| Crystal | Space group | Functional | Remark | Result | experiment |
|---|---|---|---|---|---|
| MgAgAs-type HoPdSb | - | r²SCAN | 4f moments left out | net moment 0.00 μB/atom | - |
| CaZn2N2 | P-3m1 | r²SCAN | - | density 5.39 g/cm³; energy above competing phases -95 meV/atom; cohesive energy 3.47 eV/atom | - |
| Na2TiTeO6 | R-3 | r2SCANh | - | net moment 0.00 μB/atom | - |
| KTaB2O6 | Cm | HSE06 | - | computed least direct gap 5.68 eV | - |
| Li3Cu2Ag4Ga3 | I4/mmm | r²SCAN | - | volume 14.6 Å³/atom | - |
| thallium hafnium bromide (Tl2HfBr6) | P4/mnc | HSE06 | - | computed least direct gap 4.15 eV; computed band gap with spin-orbit coupling 3.90 eV | - |
| boron monoarsenide (BAs) | P6_3mc | r²SCAN | - | volume 13.7 Å³/atom | BAs (F-43m): volume 13.63 Å³/atom (diffraction) |
| Na4TlCl5 | I4/m | r2SCAN+rVV10 | - | energy of formation -1.91 eV/atom | - |
| LiNbN2 | R-3m | r2SCAN+rVV10 | - | volume 10.7 Å³/atom | - |
| BaSrMgIrO6 | F-43m | r²SCAN | - | computed band gap 0.36 eV | - |
| YReMn | Imma | r²SCAN | - | energy of formation -0.13 eV/atom | - |
| tetragonal thallium monosulfide | I4/mcm | r²SCAN | - | electronic permittivity by r2SCAN 8.54 | - |
| TlY2Cl7 | R-3 | HSE06 | - | volume 31.7 Å³/atom | - |
| Ba2SrSnSe4 | R-3m | r2SCAN+rVV10 | - | density 5.10 g/cm³; energy above competing phases 64 meV/atom; cohesive energy 4.45 eV/atom | - |
| Na3Mn2SbO6 | C2/m | r2SCAN+U | - | largest atomic moment 4.26 μB; magnetisation 0.00 T; lead of parallel spins over the best other order -18 meV per magnetic atom | - |
| Hg2MoSe2 | P3m1 | HSEsol | - | computed least direct gap 0.80 eV; density 9.64 g/cm³; energy above competing phases 39 meV/atom | - |
| Hf2FePt | Fm-3m | r²SCAN | - | density 14.67 g/cm³; cohesive energy 6.36 eV/atom; states at Fermi level 0.585 per eV per atom | - |
| Al2Ti3S6Br6 | P-31m | r2SCAN+rVV10 | - | density 3.77 g/cm³; energy above competing phases 24 meV/atom; cohesive energy 4.28 eV/atom | - |
| Tl4CuO2I2 | Fmmm | r2SCAN+rVV10 | - | net moment 0.00 μB/atom | - |
| (POCl3)(P4O9) | Cm | r2SCAN+D4 | - | energy of formation -1.80 eV/atom | - |
| calcium ferrate(IV) (CaFeO3) | R-3c | r²SCAN | - | volume 10.5 Å³/atom | - |
| Li3NO4 | Pmn21 | r²SCAN | - | volume 8.7 Å³/atom | - |
| LuAuSe2 | R-3m | r2SCAN+rVV10 | - | density 7.85 g/cm³; cohesive energy 4.66 eV/atom | - |
| NaCuMnS2 | P2/m | r²SCAN | - | largest atomic moment 3.84 μB; magnetisation 0.00 T; lead of parallel spins over the best other order -346 meV per magnetic atom | - |